DFT results

Formula & Symmetry & Case & Theory & Remark & Result & measured \\
\hline
Zn$_2$Pt$_2$Ge & P$\bar{3}$m1 & - & SevenNet-0 (machine-learned potential) & - & bulk modulus B$_0$ 134 GPa & - \\
SrCaAu2Ga2 & P-3m1 & -0.75% uniaxial strain along [1-100] & SevenNet-0 (machine-learned potential) & - & strain energy 0.225 meV/atom; axial stress under uniaxial loading (tensile positive) -0.397 GPa & - \\
spinel magnesium orthogermanate & - & uniaxial strain ∥ [001]: -1.5% & BLYP & - & atomic volume 10.5 Å³ per atom & unstrained Mg2GeO4 (Fd-3m): volume 10.01 Å³/atom (diffraction) \\
kesterite copper zinc germanium selenide & - & - & r2SCAN meta-GGA & - & atomic volume 21.8 Å³ per atom & Cu2ZnGeSe4 (I-42m): volume 21.73 Å³/atom (diffraction) \\
Sn$_3$As$_2$Se$_3$S$_3$ & P1 & - & PET-OMat-S (machine-learned potential) & - & atomic volume 27.5 Å³ per atom & - \\
GeSiC & P3m1 & at a pressure of 6 GPa & r2SCAN+SOC & - & density of states N(E) averaged over approximately E$_F$ ± 0.2 eV 0.172 states/eV per atom & - \\
rhombohedral lanthanum gallate & - & +3.6% strain along the [1$\bar{1}$00] axis, no transverse cell relaxation & r2SCAN meta-GGA & - & ε(0) 36.7 & LaGaO3 (Pnma): static permittivity 27 (by microwave measurement, on a polycrystal) \\
GaCuZnIr & F$\bar{4}$3m & - & r2SCAN meta-GGA & - & density of states N(E) averaged over approximately E$_F$ ± 0.2 eV 0.371 states/eV per atom; average electron speed at the Fermi level 8.471 10⁵ m/s; direction-averaged Drude plasma frequency 7.413 eV; mean ρ$_0$ × λ over crystal directions 7.966 10⁻¹⁶ Ω m² & - \\
Th$_2$NiMgN$_4$ & Pmm2 & - & r2SCAN meta-GGA & - & density of states N(E) averaged over approximately E$_F$ ± 0.2 eV 0.201 states/eV per atom & - \\
RhIrMo$_2$ & P4/mmm & biaxially strained by +1.6% in the (001) plane & MACE-MPA-0 (machine-learned potential) & - & atomic volume 15.2 Å³ per atom & - \\
Sc$_2$Sr$_3$O$_6$ & I4/mmm & - & HISS+SOC & - & theoretical lowest direct band-gap energy E$_{dir}$ 4.707 eV & - \\
CdBe$_4$Te$_5$ & I$\bar{4}$m2 & - & r2SCAN meta-GGA & - & atomic volume 24.9 Å³ per atom & - \\
alpha-B & R-3m & +0.75% uniaxial strain along [11-20] & DFT (PBEsol) & - & atomic volume 7.2 Å³ per atom & unstrained B (R-3m): volume 7.32 Å³/atom (diffraction) \\
IrCuGeS$_4$ & Imma & - & DFT (PBEsol) & - & theoretical lowest direct band-gap energy E$_{dir}$ 0.652 eV & - \\
Zn2SeTe & P3m1 & - & DFT (PBEsol) & - & bulk modulus B$_0$ 56 GPa & - \\
ordered Hf$_{0.5}$Ti$_{0.5}$Rh$_3$ & P4/mmm & - & r2SCAN meta-GGA & - & basal-plane resistivity due to electron-phonon scattering at 300 K 13.94 μΩ cm; c-axis ρ$_e$-ph at 300 K 13.81 μΩ cm; e-ph coupling constant 0.403; electronic mean free path at T = 300 K 6.827 nm & - \\
IrAlLi$_2$O$_4$ & P2/m & - & LDA+U & - & theoretical lowest direct band-gap energy E$_{dir}$ 1.716 eV & - \\
ZrNa$_2$RbKTe$_4$ & P2 & - & SG4 & - & theoretical energy band gap 1.71 eV & - \\
YLaK$_2$O$_4$ & P2/m & - & BLYP & doubtful: it includes the strain energy of another functional's geometry & enthalpy of formation -2.82 eV/atom & - \\
Zn$_2$PtPd$_3$Sc$_4$ & Cm & - & HISS & - & theoretical energy band gap 0.00 eV & - \\
Si$_5$C$_3$ & R3m & uniaxial strain ∥ [0001]: +2% & r2SCAN+D3(BJ)-ATM & - & density of states N(E) averaged over approximately E$_F$ ± 0.2 eV 0.165 states/eV per atom; axial stress under uniaxial loading (tensile positive) 8.087 GPa & - \\
Sc4HfTiCo6 & I4/mmm & - & r2SCAN meta-GGA & doubtful & enthalpy of formation -0.38 eV/atom & - \\
Al$_2$Zn$_4$Ba$_2$SiGe & Amm2 & - & r2SCAN+SOC & - & density of states N(E) averaged over approximately E$_F$ ± 0.2 eV 0.349 states/eV per atom & - \\
Al$_3$PtLa$_2$ & R$\bar{3}$m & - & MACE-MPA-0 (machine-learned potential) & - & bulk modulus B$_0$ 75 GPa & - \\